First-principles data

Calculations on PdTa4Hf3 in P4/mmm, no. 123 with DFT-r2SCAN yield a density of 14.97 g/cm³, a cohesive energy of 7.02 eV/atom and a states at Fermi level of 1.09 per eV per atom.
Calculations on Zr2Hf in P6/mmm, no. 191 with PBEsol, quasi-harmonic to first order yield a mean linear thermal expansion at 300 K by PBEsol of 7.3 10⁻⁶/K, a mean linear thermal expansion from 300 to 1000 K by PBEsol of 7.6 10⁻⁶/K and a mean Grüneisen parameter at 300 K by PBEsol of 1.24.
With DFT-r2SCAN, we obtain for Li2HgSiTe4 in I-4 a least direct gap in r2SCAN, from whose bands the model starts of 2.09 eV.
With DFT-r2SCAN, we obtain for Zr3RbC2O2 in P63/mmc, no. 194 (wavelength: 633, thickness: 10) a yellowness b* of 22, a chroma C* of 24, a share of sunlight that a flat surface absorbs of 60 %, a transmittance of daylight through a film 10 nm thick of 54 %, a width of the hyperbolic range of photon energy of 1.02 eV and a contrast of the reflectance between polarisations at 633 nm of 15 points.
Calculations on KScS2O8 in C2/m, no. 12 with r2SCAN, of the electrons alone, at long wavelengths yield a refractive index of 1.582 and a birefringence of 0.056. Experimentally, KScS2O8 (phase not stated) has a refractive index of 1.528 (single crystal, at 589 nm, in the basal plane, crystals regarded as uniaxial positive).
Calculations on MgSi2O5 in Ccc2, no. 37 with DFT-r2SCAN yield a density of 2.31 g/cm³ and a cohesive energy of 6.16 eV/atom.
Calculations on SrPbAlNbO6 in Imm2 with DFT-r2SCAN yield a volume of 13.6 Å³ per atom.
With DFT-r2SCAN, we obtain for PbSnF6 in R-3 a formation energy of -2.69 eV per atom.
Calculations on SiHBr in Pmmn, no. 59 with the Bethe-Salpeter equation (on r2SCAN's bands) yield a binding energy of the lowest singlet exciton by the Bethe-Salpeter equation of 0.987 eV, a height of the first bright exciton above the lowest singlet of 2 meV, a total oscillator strength of the first bright exciton of 2.44 per nm³, a best-polarised oscillator strength of the first bright exciton of 7.3 per nm³ and a height of the lowest singlet exciton above the lowest triplet of 218.5 meV.
Calculations on V2AlCoO8 in Cm, no. 8 with DFT-PBE (remark: without LO-TO splitting) yield a highest zone-center phonon frequency of 940 cm⁻¹.
With Boltzmann equation in r2SCAN, we obtain for Cd3UO6 in P21/c (temperature: 300) a mean lattice thermal conductivity at 300 K by the Boltzmann equation in r2SCAN of 1.59 W/(m K).
Calculations on Tl3AsTe3 in R3m, no. 160 with r2SCAN+rVV10 yield a volume of 33.8 Å³ per atom.
With r2SCAN+rVV10, we obtain for Ga2SrH2 in P-3m1, no. 164 a volume of 15.4 Å³ per atom. When it is measured, the volume is 15.71 Å³/atom (diffraction).
Calculations on Nb2PTe2 in R-3m, no. 166 with r2SCAN+rVV10 yield a formation energy of -0.74 eV per atom.
With DFT-HSE06, we obtain for Mg4CaO5 in R-3m, no. 166 a calculated band gap of 6.07 eV.
With DFT-r2SCAN, we obtain for Be2SiS4 in I-4 a formation energy of -0.97 eV per atom.
With r2SCAN+rVV10, we obtain for AcLiCl4 in I41/a, no. 88 a volume of 25.9 Å³ per atom.
With DFT-r2SCAN, we obtain for PtNaB in Pbam, no. 55 a net magnetic moment of 0.00 μB per atom.
With r2SCAN+rVV10, we obtain for Cs2K4HgS3 in R3m a volume of 38.1 Å³ per atom.
Calculations on NbSbSeS in P3m1 with DFT (LDA) yield a formation energy of -0.77 eV per atom.
With r2SCAN+rVV10, we obtain for MnMg3Ba2Sb4 in P3m1, no. 156 a largest atomic moment of 4.39 μB, a magnetisation of 0.00 T and a lead of parallel spins over the best other order of -43 meV per magnetic atom.
With optB86b-vdW, we obtain for ScMgAgBr6 in P312, no. 149 a formation energy of -1.36 eV per atom.
With anisotropic Eliashberg theory in PBEsol, we obtain for SnLi in P2/m, no. 10 a superconducting temperature by anisotropic Eliashberg theory of 0.9 K.
With DFT-HSE06, we obtain for Zn3Rb2Te2Se2 in C2, no. 5 a volume of 30.3 Å³ per atom.
With DFT-r2SCAN, we obtain for scheelite-type Mo2LaNaO8 in I-4, no. 82 a volume of 13.8 Å³ per atom.
Calculations on ScI3Cl2 in C2/c with r2SCAN+rVV10 (remark: without LO-TO splitting) yield a highest zone-center phonon frequency of 330 cm⁻¹.
Calculations on GeSO4 in Pnma (gap: G0W0) with the Bethe-Salpeter equation (on r2SCAN's bands) yield a binding energy of the lowest singlet exciton by the Bethe-Salpeter equation of 0.963 eV, a height of the first bright exciton above the lowest singlet of 116 meV, a separation of the lowest singlet from the first that isn't dark of 116 meV, a total oscillator strength of the first bright exciton of 2.40 per nm³, a best-polarised oscillator strength of the first bright exciton of 7.2 per nm³ and a height of the lowest singlet exciton above the lowest triplet of 1386.2 meV.
Calculations on BaAc2PtO5 in Pnma with DFT-r2SCAN yield a volume of 18.3 Å³ per atom.
With r2SCAN+rVV10, we obtain for CrAgLiO4 in R3, no. 146 a density of 3.89 g/cm³, an energy above competing phases of 37 meV/atom and a cohesive energy of 4.49 eV/atom.
With DFT-r2SCAN, we obtain for LaGeAsO6 in P312, no. 149 a net magnetic moment of 0.00 μB per atom.
Calculations on TiInSbO6 in P42nm, no. 102 with DFT-HSE06 yield a volume of 11.5 Å³ per atom.
Calculations on Sn2SiF8 in C2, no. 5 with DFT-HSE06 yield a calculated band gap of 5.85 eV.